Simulation summary

## Cd2Zn3O5 in Pmn21
r2SCAN results
magnetic moment: 0.0 μB per atom

## MgCdO2 in I41/amd, (0 0 1) surface plane
r2SCAN results
surface energy: 0.9 J/m²

## Mg3RuO5 in Pmn21
r2SCAN results
volume: 10 Å³ per atom

## ScAl3N4 in Cm
r2SCAN results
bulk modulus: 187 GPa

## Ta2NbC3 in Immm
r2SCAN results
volume: 11 Å³ per atom

## Sr2GaRuO6 in Pm-3m
HSE06 results
largest atomic moment: 1.53 μB
magnetisation: 0.15 T
lead of parallel spins over the best other order: -81 meV per magnetic atom

## MgVO2 in R-3m
HSE06 results
volume: 10 Å³ per atom

## 6H-perovskite Ba3LaRu2O9
r2SCAN results
density: 6.40 g/cm³
energy above competing phases: -2 meV/atom
cohesive energy: 5.66 eV/atom

## YTa3N6 in Cmcm
r2SCAN results
formation energy: -1.4 eV per atom

## K2TlBi2F10 in P21/c
GW (G0W0@HSE06) results
computed band gap: 5.0 eV

## Mg2NbN3 in Cc, (0 1 0) surface plane
r2SCAN results
surface energy: 2.5 J/m²

## Sr7Al2Ti4V2As2O17 in I4/mmm
r2SCAN results
density: 5.16 g/cm³
energy above competing phases: 15 meV/atom
cohesive energy: 6.01 eV/atom

## Ba2LaAg2 in Pmma
r2SCAN results
formation energy: -0.2 eV per atom

## Cu5MoO4 in P4/mmm
r2SCAN results
volume: 13 Å³ per atom

## Ti2MoSn in Cmcm
r2SCAN results
density: 7.52 g/cm³
cohesive energy: 4.94 eV/atom
states at Fermi level: 0.338 per eV per atom

## Zr3TaRe4 in Im-3m
r2SCAN results
density: 14.36 g/cm³
energy above competing phases: 106 meV/atom
cohesive energy: 7.19 eV/atom
states at Fermi level: 0.57 per eV per atom

## MgRu2O6 in Pbcn
HSE06 results
computed least direct gap: 1.69 eV

## PtSi in P213
r2SCAN results
formation energy: -0.5 eV per atom
experiment: PtSi (Pnma): formation enthalpy = -120 kJ/mol (298.15 K)

## NiCrF6 in R-3
r2SCAN+rVV10 results
bulk modulus: 52 GPa

## AgInS2 in R3m
r2SCAN results
volume: 22 Å³ per atom
experiment: AgInS2 (R-3m): volume = 19.76 Å³/atom (diffraction)

## Mn5AgGe4 in Pbcm
r2SCAN results
density: 7.45 g/cm³
energy above competing phases: 78 meV/atom
cohesive energy: 3.53 eV/atom
states at Fermi level: 0.36 per eV per atom

## InAlSb2 in P-4m2
r2SCAN+rVV10 results
formation energy: -0.2 eV per atom

## Mo2O5 in C2/c
r2SCAN+rVV10 results
density: 5.65 g/cm³
cohesive energy: 5.86 eV/atom
states at Fermi level: 0.337 per eV per atom

## calcium ferrite-type SrSm2O4
r2SCANh results
volume: 15 Å³ per atom

## RbVF3 in P63/mmc
r2SCAN results
largest atomic moment: 2.14 μB
magnetisation: 0.00 T
lead of parallel spins over the best other order: -180 meV per magnetic atom

## Fe2P3O10Cl in C2
r2SCAN results
formation energy: -2.0 eV per atom

## SrZnGa2S5 in Pca21
r2SCAN results
volume: 23 Å³ per atom

## CoAlCrO4 in Imma
r2SCAN+U results
density: 4.81 g/cm³
energy above competing phases: 0 meV/atom

## LuCo2Zn4 in I4/mmm, double counting: fixed, bands: r2scan, kelvin: 600
r2SCAN+DMFT at 600 K with a fixed double counting results
magnetic ions' share of the states at the poorer edge of the gap by DMFT, taken as 0 if there is no gap or a wide band sets it: 0.00 %

## FePd2 in Pnma
r2SCAN results
magnetic moment: 1.4 μB per atom

## MgMn2MoO6 in R-3
r2SCAN+U results
magnetic moment: 0.0 μB per atom

## Cu2Au6Al in P42/mnm
HSE06 results
computed band gap: 0.0 eV